First-principles data

V2CoMg (No. 216) was studied in BEEF-vdW, where its DOS near E_F (about ±0.2 eV) equals 0.476 states/eV per atom, its mean Fermi velocity ⟨v_F⟩ equals 1.610 10⁵ m/s, its spin polarisation near the Fermi level equals -48.74 %, its G_Hill equals 50.59 GPa, its E_Hill equals 134.0 GPa and its c11 equals 199.6 GPa.

Pt3ZnSb2 (No. 63) was studied in HSE, where its formation energy equals -0.57 eV/atom.

Within GGA-PBEsol, CrO (P-62m) (remark: not the ground state; doubtful) is found to have a cell volume per atom of 9.5 A^3/atom.

Mn3FePd4 (No. 10) ((001) biaxial strain, ε = +1%) was studied in GGA-PBEsol, where its DOS near E_F (about ±0.2 eV) equals 0.695 states/eV per atom, its spin polarisation near the Fermi level equals -54.89 %, its largest local magnetic moment (spin contribution) equals 3.827 μB, its strain-induced change in total energy equals 2.479 meV atom⁻¹ and its average in-plane normal stress (+ tensile, − compressive) equals 2.948 GPa.

Within CHGNet 0.3.0+D3(BJ) (machine-learned potential), bismuthinite (Bi2S3) (Pnma) (-1% uniaxial strain along [001]) is found to have a cell volume per atom of 23.1 A^3/atom. In the lab, unstrained Bi2S3 (Pnma) shows a volume of 25.36 Å³/atom (diffraction).

NaGeP (No. 186) was studied in HLE16, where its directionally averaged hole effective mass (harmonic mean) equals 0.593 m0.

TaVCo (No. 125) was studied in r2SCAN+rVV10, where its cell volume per atom equals 13.8 A^3/atom.

Within SevenNet-l3i5 (machine-learned potential), Be2Pb5S5Se2 (No. 8) is found to have a cell volume per atom of 28.1 A^3/atom.